Computed values

At the SevenNet-0 (machine-learned potential) level, HfMoN4Ti2 in P4mm, no. 99 shows a lowest optical phonon at the zone centre (negative if imaginary) of 48.93 cm⁻¹.
According to AM05, CNNbTi in P4/mmm, no. 123 has a formation energy of -1.17 eV per atom.
According to LDA, Al5Pt in P4/mmm, no. 123 has a calculated band gap of 0.00 eV.
At the LDA level, AgAl2CuS4 in I-4, no. 82 shows a hole mass (harmonic mean over directions) of 0.704 m_e, a shear modulus (Hill average) of 29.84 GPa, a Young's modulus (Hill average) of 80.65 GPa, a highest zone-centre vibration of the computed cell of 457.2 cm⁻¹, an energy of mixing from CuAlS2 and AgAlS2 in the I-42d structure of 9.304 meV/atom and a Poisson's ratio (Hill average) of 0.351.
At the GLLB-SC level, Li2O in Fm-3m shows a calculated smallest direct gap of 9.259 eV.
According to LAK, CSVW in R3m, no. 160 has a density of states within about 0.2 eV of the Fermi level of 0.762 states/eV per atom and a mean Fermi velocity of 3.040 10⁵ m/s.
At the PBEsol level, STeW in F-43m, no. 216 (on the lattice of ReSTe) shows a density of states within about 0.4 eV of the Fermi level of 0.610 states/eV per atom.
At the PBEsol level, SrRh2P2 in I4/mmm shows a resistivity times mean free path, ρλ (along c) of 15.01 10⁻¹⁶ Ω m².
At the HSE06 level, AlBN2 in P-4m2, no. 115 shows a calculated band gap of 4.40 eV.
At the r²SCAN+rVV10 level, LiYS2 in R-3m shows a formation energy of -2.19 eV per atom.
At the HSE06@PBE level, B1 BaSe shows a calculated band gap of 2.71 eV. As measured, BaSe (Fm-3m) has a band gap of 3.42 eV (NaCl type, single crystal, 2 K, indirect, X conduction band to Γ valence band).
According to LDA, ordered PbSe0.25S0.75 in Pm-3m, no. 221 has a volume of 25.6 Å³ per atom.
At the PBEsol level, ordered In0.5Ga0.5N in R3m, no. 160 (+3.6% uniaxial strain along [0001]) shows a lowest optical phonon at the zone centre (negative if imaginary) of 104.4 cm⁻¹.
According to TPSS, HfSiS4 in I41/amd has a calculated smallest direct gap of 2.127 eV.
At the LDA level, hcp Mg in P63/mmc shows a density of states within about 0.2 eV of the Fermi level of 0.433 states/eV per atom, a Drude plasma energy (mean over directions) of 7.921 eV, a Drude plasma energy (in the basal plane) of 7.759 eV, a Drude plasma energy (along c) of 8.235 eV, a resistivity times mean free path, ρλ (mean over directions) of 9.160 10⁻¹⁶ Ω m² and a resistivity times mean free path, ρλ (in the basal plane) of 9.350 10⁻¹⁶ Ω m².
According to LDA, gamma-AlTi has a density of states within about 0.2 eV of the Fermi level of 0.870 states/eV per atom and a mean Fermi velocity of 3.835 10⁵ m/s.
At the PBEsol level, zinc-blende SZn in F-43m, no. 216 shows a volume of 19.2 Å³ per atom. As measured, SZn (F-43m) has a volume of 19.09 Å³/atom (diffraction).
At the PBEsol level, NiAs-type NiS shows a resistivity times mean free path, ρλ (in the basal plane) of 14.69 10⁻¹⁶ Ω m² and a resistivity times mean free path, ρλ (along c) of 6.733 10⁻¹⁶ Ω m².
According to GW (G0W0 from LDA), Cl2Pb in Fm-3m, no. 225 (on the lattice of BaCl2) has a calculated smallest direct gap of 5.101 eV. Experiment gives unstrained Cl2Pb (orthorhombic, Pnma) a band gap of 4.86 eV (5 K, from n=1 and n=2 excitons, assumed hydrogenic, exciton series).
According to HSE06@PBE, griceite (FLi) (+1.5% uniaxial strain along [001], other dimensions held) has a calculated band gap of 11.25 eV. When unstrained FLi (Fm-3m) is measured, the band gap is 13.6 eV (direct).
At the r²SCAN+D3(BJ) level, cubic BN (at 8 GPa) shows a volume of 5.7 Å³ per atom. In the lab, BN (F-43m) at ambient pressure shows a volume of 5.91 Å³/atom (diffraction).
At the PBEsol level, Al3AsN2 in P3m1, no. 156 shows a density of states within about 0.2 eV of the Fermi level of 0.192 states/eV per atom, a Drude plasma energy (mean over directions) of 4.496 eV, a Drude plasma energy (in the basal plane) of 4.844 eV, a Drude plasma energy (along c) of 3.701 eV, a resistivity times mean free path, ρλ (mean over directions) of 18.04 10⁻¹⁶ Ω m² and a resistivity times mean free path, ρλ (in the basal plane) of 16.03 10⁻¹⁶ Ω m².
At the PBE level, Cr3Si-type PtTi3 shows a volume of 16.1 Å³ per atom. When it is measured, the volume is 15.91 Å³/atom (diffraction).
According to PBEsol, fluorite CdF2 has a calculated smallest direct gap of 3.384 eV. In experiments on CdF2 (Fm-3m), the smallest direct gap is 8.7 eV.